[PBEsol] Ge2STe (space group R3m): unit-cell parameter a = 3.970 Å, c lattice constant = 19.70 Å, crystal density = 5.650 g/cm3, average nearest-neighbor distance = 2.705 Å, shortest Ge nearest-neighbour distance = 2.601 Å, maximum first-shell Ge–neighbour separation r_max = 2.856 Å
[PBE] Pb₂BiTaO₆ (space group P4/mmm), at 3 GPa: unit-cell parameter a = 4.238 Å, c lattice constant = 8.506 Å, crystal density = 9.786 g/cm3, average nearest-neighbor distance = 2.233 Å, shortest Bi nearest-neighbour distance = 2.119 Å, maximum first-shell Bi–neighbour separation r_max = 2.319 Å
[PBEsol] SrSeO₃ (space group P2₁/m): unit-cell parameter a = 4.414 Å, length of lattice vector b = 5.474 Å, c lattice constant = 6.522 Å, crystal density = 4.737 g/cm3, average nearest-neighbor distance = 1.889 Å, lattice angle β of the conventional cell = 107.3 deg [measured: a = 6.57, b = 5.475, c = 4.455 Å (295 K, combined X-ray and neutron powder diffraction, on the paper's own axes)]
[PBE] TiV4Si3 (space group I4/mcm), -3% biaxial strain in the (001) plane: unit-cell parameter a = 9.253 Å, c lattice constant = 4.844 Å, crystal density = 5.379 g/cm3, average nearest-neighbor distance = 2.429 Å, shortest Ti nearest-neighbour distance = 2.422 Å, maximum first-shell Ti–neighbour separation r_max = 2.514 Å
[PBE] HfTiN (space group Cmmm), -2% biaxial strain in the (010) plane: unit-cell parameter a = 6.896 Å, length of lattice vector b = 7.629 Å, c lattice constant = 3.089 Å, crystal density = 9.825 g/cm3, average nearest-neighbor distance = 2.118 Å, shortest N nearest-neighbour distance = 2.067 Å
[PBEsol] Cd2SeTe (space group P3m1): unit-cell parameter a = 4.433 Å, c lattice constant = 7.256 Å, crystal density = 5.800 g/cm3, average nearest-neighbor distance = 2.675 Å, shortest Te nearest-neighbour distance = 2.764 Å, maximum first-shell Te–neighbour separation r_max = 2.805 Å
[PBEsol] Pt2Mo-type VNi2 (space group Immm), +4.5% uniaxial strain along [100]: unit-cell parameter a = 2.610 Å, length of lattice vector b = 3.390 Å, c lattice constant = 7.540 Å, crystal density = 8.382 g/cm3, average nearest-neighbor distance = 2.481 Å, shortest V nearest-neighbour distance = 2.481 Å [measured: VNi2 (Immm): a = 2.559, b = 3.549, c = 7.641 Å (diffraction, on the paper's own axes)]
[PBEsol] Si6CGe5 (space group P3m1), +1.5% biaxial strain in the (0001) plane: unit-cell parameter a = 3.863 Å, c lattice constant = 18.60 Å, crystal density = 3.756 g/cm3, average nearest-neighbor distance = 2.293 Å, shortest Si nearest-neighbour distance = 1.897 Å, maximum first-shell Si–neighbour separation r_max = 2.403 Å